compound	space group	system	method	remark	result	expt.
CsAlO2	Fd-3m	-	HSE06@PBE	-	calculated lowest direct bandgap 6.229 eV	-
trigonal NbSiC2	P3m1	-	PBE	-	bulk modulus B_0 196 GPa	-
monoclinic Al3In2CuO8	Cm	-	r2SCAN	doubtful	N(E) within ~0.4 eV of E_F 0.095 states/eV per atom	-
Cd3Hg2Zn2Te7	R3m	-	PBE	-	cell length a 4.600 Å; cell length c 79.03 Å; ρ 6.061 g/cm^3; average nearest-neighbour interatomic distance 2.793 Å; shortest Zn nearest-neighbour distance 2.675 Å; maximum distance from Zn to its first-shell neighbors 2.770 Å	-
orthorhombic Pt2Mo	Immm	+3% [001]/[010] shear strain	PBE	-	N(E) within ~0.2 eV of E_F 0.596 states/eV per atom; average Fermi velocity 5.421 10⁵ m/s	-
Pb2CGe	P3m1	-	LDA	-	average volume per atom 24 Å³/atom	-
orthorhombic ordered Hf0.25Ti0.75O2	C222	-	GW (G0W0@PBEsol)	-	calculated E_gap 3.9 eV	-
Sr2TiSnO6	P4/m	-	PBEsol	-	ρ 5.787 g/cm^3; average nearest-neighbour interatomic distance 2.100 Å; cell length a 5.584 Å; cell length c 4.029 Å; ⟨d_NN⟩ (Ti site, 6-fold coordination) 1.968 Å	-
monoclinic GaIn2P3	Cm	-	PBE	-	hole effective mass (harmonic mean over directions) 0.157 m_0; Voigt–Reuss–Hill shear modulus 35.54 GPa; isotropic Young's modulus in the Voigt–Reuss–Hill (VRH) scheme 89.90 GPa; ν_H 0.265; Vickers hardness (empirical model) 5.367 GPa	-
trigonal RhRuBr6	P-31m	-	PBE+D3(BJ)	-	net spin moment 0.1 Bohr magnetons per atom	-
monoclinic Al7Cu	C2/m	(001)-plane biaxial strain: -2.4%	PET-OMat-S (machine-learned potential)	-	average volume per atom 15 Å³/atom	-
hexagonal TlGaIn2Te6	P-6m2	-	PBE	-	calculated E_gap 0.0 eV	-
tetragonal CuSnPF	P4/mmm	-	LDA+U	-	average volume per atom 16 Å³/atom	-
HgZnS2	P3m1	-	r2SCAN	-	average volume per atom 23 Å³/atom	-
hexagonal samarium metal	P63/mmc	-	PBE	-	calculated E_gap 0.0 eV	Sm (rhombohedral): band gap = 0 eV (metallic, no gap)
α-Ta2C	P-3m1	-1.2% biaxial strain in the (0001) plane	r2SCAN	-	DOS at the Fermi level 0.236 states/eV per atom	-
monoclinic RuZrGe2Si2	C2	[010] axis strained uniaxially by -2%	PBEsol	-	strain energy per atom 2.528 meV/atom; longitudinal stress in uniaxial tension (+) or compression (−) -2.904 GPa	-
rock-salt caesium bromide	-	-	PBEsol	without LO-TO splitting	ω_max(Γ) 72 cm^-1	CsBr (Pm-3m): highest zone-centre phonon = 76.39 cm⁻¹ (measured phonon dispersion)
tetragonal Pd6CoMn	P4/mmm	-	PBEsol	-	N(E) within ~0.2 eV of E_F 1.166 states/eV per atom; spin polarisation of the electronic states near the Fermi level -42.32 %; largest local magnetic moment (spin contribution) 3.815 Bohr magnetons	-
trigonal InAl5N6	P-3m1	-	LDA	-	ρ 5.257 g/cm^3; average nearest-neighbour interatomic distance 2.045 Å; cell length a 2.909 Å; cell length c 14.38 Å; ⟨d_NN⟩ (Al site, 6-fold coordination) 2.033 Å	-
tetragonal titanium orthosilicate	P-421m	-	PBEsol	-	calculated lowest direct bandgap 1.556 eV	-
Ti4Si3Ge	P2/m	+1% biaxial strain in the (001) plane	PET-OMat-S (machine-learned potential)	-	average volume per atom 15 Å³/atom	-
trigonal ZnMnS2	P-3m1	lattice fixed to that of MnZnSe2	r2SCAN	-	largest local magnetic moment (spin contribution) 4.456 Bohr magnetons	-
monoclinic IrTaO4	P21/c	-	PBEsol	doubtful: the gap is so narrow that the bands may be inverted	conduction-band effective mass 0.99 m_0	-
monoclinic Zn3CaO4	C2/m	-	SevenNet-l3i5 (machine-learned potential)	without LO-TO splitting	ω_max(Γ) 491 cm^-1	-
monoclinic VWCN	Pm	lattice fixed to that of WNbCN	PBEsol	-	N(E) within ~0.2 eV of E_F 0.734 states/eV per atom	-
triclinic GaScGeSiO7	P1	(001)-plane biaxial strain: -3%	optB88-vdW	-	hole effective mass (harmonic mean over directions) 1.534 m_0	-
orthorhombic tantalum(V) oxide	Cmmm	(001)-plane biaxial strain: -1.2%	PBEsol	-	calculated lowest direct bandgap 2.703 eV	unstrained Ta2O5 (Amm2): band gap = 4.0 eV (powder, diffuse reflectance)
Hg8S7Se	P3m1	-	PET-OMat-S (machine-learned potential)	-	frequency of the lowest Γ-point optical mode (negative values denote imaginary frequencies) 14.78 cm^-1	-
trigonal Zn2MgS2Se	P3m1	(0001)-plane biaxial strain: +3%	PBE	-	frequency of the lowest Γ-point optical mode (negative values denote imaginary frequencies) 52.04 cm^-1; mean clamped-ion dielectric constant 5.732; polarization-averaged long-wavelength refractive index 2.394	-
trigonal ordered Hf0.5Zr0.5S2	P-3m1	[1-100] axis strained uniaxially by -0.8%	LDA (VWN)	-	calculated lowest direct bandgap 1.294 eV	-
hexagonal Pd5Ca	P6/mmm	-	r²SCAN+rVV10	-	average volume per atom 18 Å³/atom	volume = 16.15 Å³/atom (diffraction)